Calculated properties

GGA-PBE predicts that trigonal CrMnSb$_{2}$ (P$\bar{3}$m1) has a density of states within about 0.2 eV of the Fermi level of 0.584 states/eV per atom, a mean Fermi velocity of 4.402 10⁵ m/s, a spin polarisation near the Fermi level of 11.61 % and a largest spin moment on one atom of 3.078 μB.
GGA-PBE gives hexagonal Hf$_{6}$NiSb$_{2}$ (P$\bar{6}$2m) (+1% (0001) biaxial strain, out-of-plane dimension fixed) a density of states within about 0.2 eV of the Fermi level of 0.552 states/eV per atom.
GGA-PBE predicts that hexagonal HfVN$_{2}$ (P$\bar{6}$m2) has a density of states within about 0.2 eV of the Fermi level of 0.459 states/eV per atom and a mean Fermi velocity of 3.179 10⁵ m/s.
MS2 gives hexagonal rhodium aluminide (RhAl) (P6$_{3}$/mmc) a density of states within about 0.2 eV of the Fermi level of 0.607 states/eV per atom.
GGA-PBEsol gives Hf4CN3 (Cmmm) (+0.75% uniaxial strain along [010]) a density of states within about 0.2 eV of the Fermi level of 0.242 states/eV per atom, an energy relative to the unstrained cell of 1.161 meV/atom and a uniaxial stress, positive in tension of 4.124 GPa.
GGA-PBEsol predicts that orthorhombic LuNiC$_{2}$ (Amm2) has a density of states within about 0.2 eV of the Fermi level of 0.275 states/eV per atom, a mean Fermi velocity of 3.904 10⁵ m/s, a Drude plasma energy (mean over directions) of 3.297 eV and a resistivity times mean free path, ρλ (mean over directions) of 20.45 10⁻¹⁶ Ω m².
PW91 predicts that trigonal SrAl$_{2}$Si$_{2}$ (P$\bar{3}$m1) (+2% uniaxial deformation along [0001]) has a density of states within about 0.2 eV of the Fermi level of 0.121 states/eV per atom.
GGA-PBEsol predicts that orthorhombic Hf$_{2}$TiNb$_{2}$N$_{5}$ (Immm) (+0.75% (010) biaxial strain) has a density of states within about 0.2 eV of the Fermi level of 0.437 states/eV per atom, an energy relative to the unstrained cell of 2.609 meV/atom and a mean in-plane stress, positive in tension of 5.380 GPa.
GGA-PBEsol predicts that trigonal HfTiVN$_{3}$ (P3m1) (+1.6% (11$\bar{2}$0) biaxial strain, out-of-plane dimension fixed) (remark: doubtful) has a density of states within about 0.2 eV of the Fermi level of 0.532 states/eV per atom.
LDA gives tetragonal neodymium copper oxide (Nd$_{2}$CuO$_{4}$) (I4/mmm) (+0.75% uniaxial deformation along [001]) a density of states within about 0.2 eV of the Fermi level of 2.684 states/eV per atom, a spin polarisation near the Fermi level of 97.28 %, a largest spin moment on one atom of 2.708 μB, an energy relative to the unstrained cell of 0.404 meV/atom and a uniaxial stress, positive in tension of 1.668 GPa. As measured, unstrained Nd2CuO4 (I4/mmm) has an ordered moment of 1.3 μB (for Nd, 0.4 K, neutron diffraction).
PW91 predicts that tetragonal ordered Cs$_{0.5}$Rb$_{0.5}$ (P4/mmm) (+3% (100) biaxial strain) has a density of states within about 0.2 eV of the Fermi level of 0.999 states/eV per atom, a mean Fermi velocity of 4.633 10⁵ m/s, an energy relative to the unstrained cell of 2.738 meV/atom and a mean in-plane stress, positive in tension of 0.147 GPa.
revPBE gives tetragonal ordered W$_{0.5}$Mo$_{0.5}$O$_{3}$ (P4/mmm) (remark: doubtful) a density of states within about 0.2 eV of the Fermi level of 0.074 states/eV per atom.
GGA-PBEsol predicts that beta-ZnPd (P4/mmm) (constrained to the FePd lattice) has a density of states within about 0.2 eV of the Fermi level of 0.276 states/eV per atom and a mean Fermi velocity of 9.946 10⁵ m/s.
LAK gives cubic ordered Ta$_{0.5}$Nb$_{0.5}$Co$_{2}$ (F$\bar{4}$3m) a density of states within about 0.2 eV of the Fermi level of 1.379 states/eV per atom.
GGA-PBEsol predicts that an ultrathin sheet of TiSnSe$_{4}$ (isotropic in-plane strain of +1%) (remark: doubtful) has a density of states within about 0.2 eV of the Fermi level of 0.211 states/eV per atom.
GGA-PBE gives InSb (Pmmn) (+1% biaxial strain in the (100) plane) a density of states within about 0.2 eV of the Fermi level of 0.644 states/eV per atom, a mean Fermi velocity of 7.862 10⁵ m/s, an energy relative to the unstrained cell of 1.083 meV/atom and a mean in-plane stress, positive in tension of 0.436 GPa.
r²SCAN gives PbV2SnO6 (Fm-3m) a density of states within about 0.2 eV of the Fermi level of 0.307 states/eV per atom, a spin polarisation near the Fermi level of 99.57 % and a largest spin moment on one atom of 1.062 μB.
RPBE predicts that γ-molybdenum monocarbide (P$\bar{6}$m2) (6 GPa) has a density of states within about 0.2 eV of the Fermi level of 0.216 states/eV per atom and a mean Fermi velocity of 5.551 10⁵ m/s.
LDA predicts that rhombohedral Ge$_{2}$BiGaTe$_{5}$ (R3m) has a density of states within about 0.2 eV of the Fermi level of 0.317 states/eV per atom.
optB86b-vdW gives rhombohedral Li$_{2}$OsFeN$_{6}$ (R$\bar{3}$) a density of states within about 0.2 eV of the Fermi level of 0.620 states/eV per atom and a largest spin moment on one atom of 1.072 μB.
GGA-PBE gives trigonal GaAlNAs (P3m1) (+1.6% (0001) biaxial strain) a density of states within about 0.2 eV of the Fermi level of 0.098 states/eV per atom.
LDA gives B2 MgAu (12 GPa) a density of states within about 0.2 eV of the Fermi level of 0.250 states/eV per atom and a mean Fermi velocity of 13.24 10⁵ m/s.
GGA-PBEsol predicts that rhombohedral PbRuP$_{2}$ (R3m) (8 GPa) has a density of states within about 0.2 eV of the Fermi level of 0.564 states/eV per atom and a mean Fermi velocity of 4.646 10⁵ m/s.
GGA-PBEsol gives cubic Li$_{2}$CdPb (Fm$\bar{3}$m) a density of states within about 0.2 eV of the Fermi level of 0.323 states/eV per atom and a mean Fermi velocity of 10.55 10⁵ m/s.
LDA predicts that rhombohedral MgGa$_{2}$Sb$_{2}$ (R$\bar{3}$m) has a density of states within about 0.2 eV of the Fermi level of 0.146 states/eV per atom.
GGA-PBEsol gives Cu (Im-3m) (at 9 GPa) a density of states within about 0.2 eV of the Fermi level of 0.297 states/eV per atom, a mean Fermi velocity of 10.97 10⁵ m/s and an enthalpy relative to the hcp structure of 31.46 meV/atom.
GGA-PBEsol gives Pt3Al4 (C2/m) (on the lattice of Ni3Al4) a density of states within about 0.2 eV of the Fermi level of 0.302 states/eV per atom.
PW91 gives monoclinic Ga$_{4}$Ge$_{3}$ (C2/m) a density of states within about 0.2 eV of the Fermi level of 0.408 states/eV per atom.
GGA-PBE gives rock-salt titanium(III) nitride (-1.2% uniaxial deformation along [111]) a density of states within about 0.2 eV of the Fermi level of 0.421 states/eV per atom, a mean Fermi velocity of 7.049 10⁵ m/s, an energy relative to the unstrained cell of 1.847 meV/atom and a uniaxial stress, positive in tension of -4.937 GPa.
GGA-PBE gives C15 HfNi$_{2}$ a density of states within about 0.2 eV of the Fermi level of 0.613 states/eV per atom.
GGA-PBE gives VN (P63/mmc) a density of states within about 0.2 eV of the Fermi level of 0.460 states/eV per atom and a mean Fermi velocity of 2.762 10⁵ m/s.
r²SCAN predicts that TiNbRu2 (P4/mmm) has a density of states within about 0.2 eV of the Fermi level of 0.711 states/eV per atom and a mean Fermi velocity of 3.660 10⁵ m/s.